{"formula": "Mg2YAs2", "sg": "P-3m1", "case": "(10-11) surface, 13.1 Å film", "xc": "optB88-vdW", "calculated band-gap energy [eV]": 0.00}
{"formula": "(1 0 0) BeAg2SnS4 surface", "sg": "I-42m, #121", "case": "5.2 Å film", "xc": "HISS", "calculated band-gap energy [eV]": 1.76}
{"formula": "Sr2ScO3F", "sg": "P4/nmm", "case": "(100) surface, 10.1 Å film", "xc": "DFT-HSE06", "calculated band-gap energy [eV]": 3.75, "measured": "bulk Sr2ScO3F (K2MgF4-type layered perovskite, I4/mmm): band gap 5.38 eV (powder, diffuse reflectance spectroscopy)"}
{"formula": "(10-11) RuNi2Cu2 surface", "sg": "R-3m, #166", "case": "8.8 Å film", "xc": "r²SCAN+rVV10", "calculated band-gap energy [eV]": 0.00}